Calculated properties

DFT-PBEsol predicts that the (001) surface of CuGe2As3 (Cc) has a surface formation energy of 0.70 J m⁻².
r2SCAN+rVV10 predicts that orthorhombic Dy2 S5 Zr1 (#62) has an enthalpy of formation of -2.23 eV/atom.
DFT (r2SCAN) predicts that Zr4CuAl (P-6m2) has an enthalpy of formation of -0.18 eV/atom.
hybrid DFT (HSE06) predicts that orthorhombic Cl1 In1 S1 (#59) has a calculated energy gap of 2.62 eV.
hybrid DFT (HSE06) predicts that orthorhombic barium lanthanum indate (BaLaInO₄) (#29) has a calculated minimum direct band gap of 4.20 eV, a calculated E_gap with SO coupling of 4.20 eV, a crystal density of 6.61 g/cc and an E_hull (compound itself excluded from the hull) of 35 meV/atom.
hybrid DFT (HSE06) gives Na2TiTeO6 (R3) a volume per atom of 12.4 Å³/atom.
DFT (r2SCAN) gives CuRh2Te4 (C2/m) a B_0 of 75 GPa.
DFT (r2SCAN) gives cubic Ge7 Ru3 (#229) a hyperbolic window width ΔE of 0.00 eV, a metric chroma (C*) of 10, a CIE L* of 68.5, a CIE a* of 2, a color coordinate b* of -10 and a minimum plasma energy over polarizations of 3.08 eV.
Boltzmann equation in the hybrid HSE06 gives tetragonal Ag1 In2 Sb1 Te2 (#119) (temperature: 100) a direction-averaged lattice thermal conductivity κ_lat at 100 K from the HSE06 phonon BTE of 12.10 W/(m K), a HSE06 Boltzmann-transport lattice thermal conductivity κ_l along the poorest-conducting direction at 100 K of 8.23 W/(m K), a HSE06 Boltzmann-transport lattice thermal conductivity anisotropy (highest/lowest direction) at 100 K of 1.70, an avg. phonon linewidth/frequency (100 K, BTE, HSE06) of 0.83 % and a fractional contribution of the wave-like channel to κ_ph at T = 100 K (BTE, HSE06 force constants) of 0.25 %.
DFT (r2SCAN) predicts that monoclinic Cd1 Cu2 S3 Se1 Sn1 (#8) has an enthalpy of formation of -0.51 eV/atom.
r2SCAN+rVV10 predicts that the (110) surface of Pd3Te2 (Cmcm) has a surface formation energy of 0.75 J m⁻².
optB86b-vdW predicts that monoclinic tantalum diantimonide (TaSb₂) (#12) has a volume per atom of 22.6 Å³/atom.
r2SCAN+rVV10 predicts that a (310)-oriented surface of monoclinic Bi2 F4 O1 (#15) has a surface formation energy of 0.56 J m⁻².
DFT (r2SCAN) gives huntite-type gadolinium gallium borate (remark: the magnetic order is undecided) a max. atomic moment of 6.89 μ_B, a spontaneous magnetization of 0.42 T and an energy gain of the FM state over the most stable alternative spin configuration of 0.0 meV per magnetic atom.
r2SCAN's bands fitted to HSE06's (with spin-orbit coupling) gives kochkarite (PbBi4Te7) (P-3m1) a HSE06+SOC band gap of the bands used of 0.21 eV.
DFT (r2SCAN) predicts that the (101) surface of GdSn (Cmcm) has a work function of 3.89 eV.
MPB, on r2SCAN+rVV10 with the gap of HSE06 predicts that hexagonal In4 S1 Se3 (#186) has a minimum center-to-center spacing of two waveguides at a wavelength of 1550 nm of 1354 nm.
DFT (r2SCAN) gives monoclinic Ge1 Pd1 Sc2 (#11) an enthalpy of formation of -0.92 eV/atom.
OFR2 predicts that CaHf2Ir3 (P4/mmm) has a volume per atom of 18.1 Å³/atom.
strained cells' stresses (r2SCAN+rVV10) gives Mg2CdZnSe4 (I-42m) a longitudinal elastic constant supplied to AMSET of 80 GPa.
DFT (r2SCAN) predicts that monoclinic Rh1 Se4 V2 (#12) has a crystal density of 6.60 g/cc, an E_hull (compound itself excluded from the hull) of 42 meV/atom, an atomization energy per atom of 4.38 eV/atom and a density of states at the Fermi level of 0.44 per eV per atom.
DFT (r2SCAN) gives Li6Y(BO3)3 (P21/c) a B_0 of 84 GPa.
Measurements on NaFeO2 (R-3m) find a saturation moment per atom of 1.25 μB (in a saturating field, pulsed-field magnetization to 25 T). Measurements on NaFeO2 (β, Pna21) find an ordered moment of 4.2 μB (for Fe, 290 K). r2SCAN+U predicts that gamma-sodium ferrite has a max. atomic moment of 3.70 μ_B, a spontaneous magnetization of 0.00 T and an energy gain of the FM state over the most stable alternative spin configuration of -289 meV per magnetic atom.
DFT (r2SCAN) gives hexagonal Mo1 N2 Ti1 (#194) a crystal density of 7.33 g/cc, an E_hull (compound itself excluded from the hull) of 202 meV/atom, an atomization energy per atom of 6.01 eV/atom and a density of states at the Fermi level of 0.69 per eV per atom.